r2SCAN+rVV10 run on InSb3O6(PO4)2 [C2/m] finished: density = 3.37 g/cm³, energy above competing phases = 125 meV/atom, cohesive energy = 4.71 eV/atom
HSE06 hybrid DFT run on CaGa2N2 [R-3m] finished: calculated band gap = 2.4 eV
RPBE run on Ir5Nb3 [I4/mmm], (101) surface (remark: on the NbIr side of (101), with the saddle 0.84 eV below the gas) finished: barrier to splitting gaseous CO in RPBE = 0.00 eV
HSE06 hybrid DFT run on V3P2O8 [R-3m] finished: formation energy = -2.5 eV/atom
DD-r2SCANH with spin-orbit coupling run on orthorhombic SnCaO3 finished: excess of the least direct gap over the band gap by DD-r2SCANH = 0.08 eV
r2SCANh run on Y11Ga20AsO48 [P1] finished: volume = 12 Å³/atom
r2SCAN meta-GGA run on Al6ZnZr [P4/mmm] finished: density = 3.99 g/cm³, cohesive energy = 3.77 eV/atom, states at Fermi level = 0.389 per eV per atom
r2SCAN meta-GGA run on Bi2Gd16O27 [C2/m] (remark: the magnetic order is undecided) finished: magnetic moment = 0.3 μB/atom
r2SCAN meta-GGA run on WZrSi [Pnma] finished: density = 9.97 g/cm³, energy above competing phases = -26 meV/atom, cohesive energy = 6.79 eV/atom, states at Fermi level = 0.36 per eV per atom
r2SCAN meta-GGA run on Ti10Sr12GeSiO36 [P2/m], (010) surface finished: surface energy = 1.2 J/m2
r2SCAN meta-GGA run on Al2PtLi [Fm-3m] finished: magnetic moment = 0.0 μB/atom
HSE06 hybrid DFT run on TiBaSe3 [Pnma] finished: calculated band gap = 0.6 eV [observed: TiBaSe3 (P31c): band gap = 0.2 eV (lowest absorption edge in polarised infrared transmission)]
HSE06 hybrid DFT run on BeAg2SiSe2S2 [Pc] finished: calculated band gap = 3.0 eV
r2SCAN meta-GGA run on Ti6C5Sb [R3m] finished: magnetic moment = 0.0 μB/atom
G0W0 with spin-orbit coupling run on SeO2 [P41212] finished: calculated band gap = 4.3 eV
G₀W₀@HSE06 run on PtNiK6H2S4O12Cl4 [Cm], start: HSE06 finished: least direct gap by G0W0 from HSE06 = 5.20 eV, excess of the least direct gap over the band gap by G0W0 from HSE06 = 0.11 eV
r2SCAN+rVV10 run on MoSnAs22Te12Se24 [P1] finished: density = 5.61 g/cm³, energy above competing phases = 24 meV/atom, cohesive energy = 2.98 eV/atom
r2SCAN+U run on V2TiO6 [Cm] finished: largest atomic moment = 0.78 μB, magnetisation = 0.00 T, lead of parallel spins over the best other order = -1 meV per magnetic atom
r2SCAN meta-GGA run on Ag3LiK2Sb2S8 [P-4] finished: magnetic moment = 0.0 μB/atom
r2SCAN+D4 run on LiBiO2(OH)2 [C2/m], (100) surface finished: surface energy = 0.4 J/m2
r2SCAN meta-GGA run on HfCa4C9 [Im-3m] finished: volume = 14 Å³/atom
r2SCAN meta-GGA run on FeMo20Si42 [P2] finished: density = 6.27 g/cm³, energy above competing phases = 52 meV/atom, cohesive energy = 5.38 eV/atom
r2SCAN+U run on FeMoB2O6 [R-3] finished: magnetic moment = 0.2 μB/atom
r2SCAN+rVV10 run on Cd2SiAs2Br2 [I-42d], (110) surface (remark: perhaps lowered by a distortion) finished: surface energy = 0.5 J/m2
r2SCAN meta-GGA run on ScB2 [I4_1/amd], (112) surface finished: surface energy = 2.1 J/m2
r2SCAN meta-GGA run on InNi2Th2 [Cmmm], (010) surface finished: adsorption energy of whole CH4 in r2SCAN = -0.14 eV
HSE06 hybrid DFT run on GaSr2Li2NaAs2Te2 [P2_1/c] finished: calculated least direct gap = 1.90 eV, calculated band gap with spin-orbit coupling = 1.75 eV
HSE06 hybrid DFT run on Zn2Mg2Ba2B3As4N3 [P-1] finished: calculated band gap = 1.0 eV
r2SCAN+rVV10 run on K12OS5 [P-62m] finished: bulk modulus = 25 GPa
r2SCAN+rVV10 run on Th5InTe4 [P2/m] finished: volume = 29 Å³/atom
r2SCAN meta-GGA run on AlScO3 [C2/m] finished: volume = 11 Å³/atom [observed: AlScO3 (Pnma): volume = 9.30 Å³/atom (293 K, diffraction)]
r2SCAN+rVV10 run on As4S3 [R3m] finished: shear modulus = 9 GPa, Young's modulus = 21 GPa